DFT results

We ran HISS on orthorhombic Fe2InPb (space group Imm2) and found that its calculated electronic band gap is 0.00 eV.
When tetragonal Pb3Zn2Te5 (space group I-4m2) (lattice parameters set to Hg3Zn2Te5 values) is calculated with LDA, the calculated electronic band gap is 0.00 eV.
We ran r2SCAN+D4 on orthorhombic Bi2S2Se (space group Immm) and found that its calculated electronic band gap is 1.05 eV.
When M'-GdTaO4 (sheared by +1.5% between the [010] and [100] axes) is calculated with HSE06, the calculated electronic band gap is 5.73 eV.
We ran HSE06 on CoAl4 (space group I4/mmm) (+1.12% shear strain between [110] and [001]) and found that its calculated electronic band gap is 0.00 eV.
We ran HSE06 on rhombohedral V2GeO (space group R3m) (remark: doubtful: the cell isn't fully relaxed) and found that its calculated electronic band gap is 0.00 eV.
We ran evGW@r2SCAN on orthorhombic Ba3ZnO4 (space group Cmmm) and found that its calculated electronic band gap is 3.09 eV.
We ran HSE06 on hexagonal AgPdH3 (space group P63/mmc) (lattice parameters set to KPdH3 values) and found that its calculated electronic band gap is 0.00 eV.
We ran PBEsol on Ga2AlNP2 (space group Imm2) (at 2 GPa) and found that its calculated electronic band gap is 0.39 eV.
When monoclinic Y2O3 (space group C2/m) is calculated with AK13, the calculated electronic band gap is 5.33 eV. Measurements on Y2O3 (Ia-3) find an optical gap of 5.61 eV (polycrystal, Tauc analysis of the UV absorption edge).
When monoclinic K2AuCuS2 (space group C2/m) is calculated with HSE06, the calculated electronic band gap is 2.31 eV.
When orthorhombic RbIO3 (space group Pmn21) (lattice parameters set to CsIO3 values) is calculated with HLE17, the calculated electronic band gap is 3.87 eV. As measured, unstrained RbIO3 (R3m) has a band gap of 4.0 eV (powder).
We ran HSE06 on Sr5S4Se (space group C2/m) and found that its calculated electronic band gap is 3.23 eV.
When Cu2SnSiO6 (space group Pmm2) is calculated with r2SCAN+D3(BJ) (remark: not the ground state), the calculated electronic band gap is 0.91 eV.
We ran WC on Ga4Al2N3As3 (space group P-4m2) and found that its calculated electronic band gap is 0.00 eV.
When tetragonal ZrAgGa2 (space group P4/mmm) (at p = 3 GPa) is calculated with HSE06, the calculated electronic band gap is 0.00 eV.
We ran r2SCAN-L on monoclinic Pt3GeSe4Te4 (space group Cm) and found that its calculated electronic band gap is 0.00 eV.
We ran SCAN on cubic LiTaOsSi (space group F-43m) and found that its calculated electronic band gap is 0.57 eV.
We ran HSE06 on monoclinic Te2SeSO8 (space group Cm) and found that its calculated electronic band gap is 4.18 eV.
We ran HSE06 on tetragonal SrAg2S2 (space group I41/amd) (ε_[110] = +1%, uniaxial) and found that its calculated electronic band gap is 3.05 eV.
When YSc2GaN4 (space group Cmmm) (-2.4% biaxial strain in the (001) plane) is calculated with r2SCANh, the calculated electronic band gap is 1.35 eV.
We ran r2SCAN+D3(BJ) on tetragonal KTlSe2 (space group I4/mcm) and found that its calculated electronic band gap is 1.36 eV.
When monoclinic Hf2GeS4Se2 (space group Cm) (ε_[010] = -0.5%, uniaxial) is calculated with vdW-DF, the calculated electronic band gap is 0.25 eV.
When cubic Cu3Ga (space group Fm-3m) is calculated with r2SCAN, the calculated electronic band gap is 0.00 eV.
When orthorhombic Pb2GeSi7 (space group Imm2) is calculated with SCAN+rVV10, the calculated electronic band gap is 0.00 eV.
When CsRbS (space group P42/mmc) is calculated with evGW0@r2SCAN, the calculated electronic band gap is 3.48 eV.
We ran HSEsol on orthorhombic TaNb2Au6Pb3 (space group Cmmm) and found that its calculated electronic band gap is 0.00 eV.
When open-framework Si (Si24) (sheared by +1.12% between the [010] and [001] axes) is calculated with HSE06, the calculated electronic band gap is 1.03 eV. When unstrained Si (Si24, orthorhombic, Cmcm) is measured, the band gap is 1.3 eV (direct, approximate value).
We ran HISS on orthorhombic VCu5 (space group Cmmm) (remark: not the ground state; doubtful: the cell isn't fully relaxed) and found that its calculated electronic band gap is 0.00 eV.
We ran DD-r2SCANH on monoclinic PbGe2Te3 (space group Cm) (biaxial ε∥ = +1%, (001) plane) and found that its calculated electronic band gap is 0.84 eV.
We ran HSE06 on rhombohedral TiAlH6 (space group R-3) (lattice parameters set to CrAlH6 values) (remark: doubtful: the run may have ended in a false, metastable or unconverged electronic or spin state) and found that its calculated electronic band gap is 0.00 eV.
We ran GW (G₀W₀@HSE06) on hexagonal LiBaAs (space group P63/mmc) and found that its calculated electronic band gap is 1.82 eV.